Computed values

formula & symmetry & case & functional & computed bandgap energy [eV] & expt. \\
\hline
trigonal LaYO3 (lanthanum yttrium oxide) & P3m1 & - & PBE0@PBE & 6.67 & - \\
B1 lead(II) sulfide & - & (001) slab, 18.1 Å film & r2SCAN+rVV10 & 1.39 & bulk PbS (galena, Fm-3m): band gap 0.4 eV \\
monoclinic tungsten molybdenum sulfide (WMoS4) & Pm & - & GLLB-SC & 1.28 & WMoS4 (alloy, P63/mmc): band gap 1.4 eV (photoluminescence at ambient conditions) \\
orthorhombic BaS2 (barium disulfide) & Cmcm & - & RPBE & 1.25 & BaS2 (C2/c): band gap 2.72 eV (nanostructure, diffuse reflectance) \\
orthorhombic GeTiO4 & Cmmm & - & PBEsol & 1.16 & - \\
tetragonal lead tin selenide (PbSn4Se5) & I4/mmm & (110) slab, 12.0 Å film & PBE & 0.49 & - \\
tetragonal NbSiAs & P4/nmm & (100) slab, 10.5 Å film & PBE+SOC & 0.00 & bulk NbSiAs (PbFCl type, P4/nmm): band gap 0 eV (a metal, no gap) \\
orthorhombic magnesium aluminum indium boride (Mg4AlInB12) & Immm & - & r2SCAN & 0.00 & - \\